formula; space group; case; lab value; theory; remark; result
hexagonal diamond silicon; #194; -; -; DFT (PBE); -; lowest optical phonon at the zone centre (negative if imaginary) 102.5 cm⁻¹
NiPtAg2Au4; P4/mmm; -; -; EAM (force field); -; "elastic constant C11 232.3 GPa; elastic constant C12 67.85 GPa; elastic constant C13 139.9 GPa; elastic constant C33 198.0 GPa; elastic constant C44 51.58 GPa"
trigonal ZrSiC2; #156; -; -; DFT (PBE); without LO-TO splitting; highest zone-center phonon 828 cm⁻¹
hexagonal TeSe; #186; -; -; revPBE+D3(BJ); doubtful: it relaxed to a cell whose proportions differ from the given one's by over 8%; "density of states within about 0.2 eV of the Fermi level 0.447 states/eV per atom; mean Fermi velocity 3.045 10⁵ m/s; energy relative to the C2 structure 521.4 meV/atom"
AlF3; Pm-3m; -1% biaxial strain in the (001) plane; -; DFT-LDA; -; electron effective mass 0.56 electron masses
monoclinic CdMnTe2; #8; +3.6% uniaxial deformation along [010]; -; MACE-MPA-0 (machine-learned potential); -; "energy relative to the unstrained cell 5.223 meV/atom; uniaxial stress, positive in tension 1.294 GPa"
L12 PdCu3; -; in the unit cell of AuCu3; -; DFT (PBEsol); -; bulk modulus 136 GPa
Ta2Nb2AsP3; Cm; -1.2% biaxial strain in the (010) plane; -; DFT (PBEsol); -; "energy relative to the unstrained cell 4.993 meV/atom; mean in-plane stress, positive in tension -4.067 GPa"
Z-phase NbCrN; -; ε_biax = -1.5% in the (001) plane; -; DFT (PBE); without LO-TO splitting; highest zone-center phonon 595 cm⁻¹
ScIn3N4; P3m1; +1.6% biaxial strain in the (0001) plane, other dimensions held; -; PET-MAD-S 1.6 (machine-learned potential); -; "energy relative to the unstrained cell 7.665 meV/atom; mean in-plane stress, positive in tension 4.871 GPa"
trigonal Au3In4Sn2; #164; +0.75% uniaxial deformation along [0001]; -; DFT-LDA; -; density of states within about 0.2 eV of the Fermi level 0.371 states/eV per atom
InAs; Immm; -; InAs (zincblende, F-43m): bulk modulus = 60 GPa; PBE+D4; -; bulk modulus 69 GPa
tetragonal RuCu2Al6; #139; +3% biaxial strain in (001), no Poisson relaxation; -; DFT (PBEsol); doubtful; energy relative to the unstrained cell 19.99 meV/atom
orthorhombic MgZn2O3; #36; ε_biax = -1.5% in the (001) plane; -; PBE+D3(BJ); doubtful; hole mass (harmonic mean over directions) 0.761 m_e
monoclinic CoPt2NiSi4; #6; -; -; DFT (r2SCAN); -; density of states within about 0.2 eV of the Fermi level 0.236 states/eV per atom
Ba2TiPbO6; Fm-3m; -; -; optB88-vdW; -; volume 14.7 Å³ per atom
Ga2AlBAs4; Cm; -; -; MACE-MPA-0 (machine-learned potential); -; "shear modulus (Hill average) 35.31 GPa; Young's modulus (Hill average) 91.18 GPa; Poisson's ratio (Hill average) 0.291; Vickers hardness (empirical estimate) 5.332 GPa; longitudinal speed of sound in a polycrystal 5.059 km/s; transverse speed of sound in a polycrystal 2.746 km/s"
trigonal ScAlN2; #164; ε_biax = +1.5% in the (0001) plane; -; DFT (PBEsol); without LO-TO splitting; highest zone-center phonon 725 cm⁻¹
rock-salt GeSe; Fm-3m; -; GeSe (Pnma): volume = 22.57 Å³/atom (diffraction); DFT (r2SCAN); -; volume 22.0 Å³ per atom
orthorhombic Ge3Si11; #44; +1.5% uniaxial deformation along [100]; -; DFT (PBE); -; computed band gap 0.35 eV
trigonal ZrSi5C6; #156; -; -; PET-OMAD-S (machine-learned potential); doubtful: the cell is unstable against strain in DFT; "elastic constant C11 383.5 GPa; elastic constant C12 105.1 GPa; elastic constant C13 73.22 GPa; elastic constant C33 446.1 GPa; elastic constant C44 -307.8 GPa"
Mn2SeTe; R-3m; -; -; DFT (PBEsol); -; largest spin moment on one atom 3.993 μB
monoclinic RbKAu6S4; #8; -1.5% uniaxial deformation along [001]; -; DFT (PBE); -; volume 29.0 Å³ per atom
1T-titanium diselenide; #164; ε_biax = -0.5% in the (0001) plane; unstrained TiSe2 (P-3m1): volume = 21.80 Å³/atom (diffraction); PBE+D3(BJ); -; volume 20.3 Å³ per atom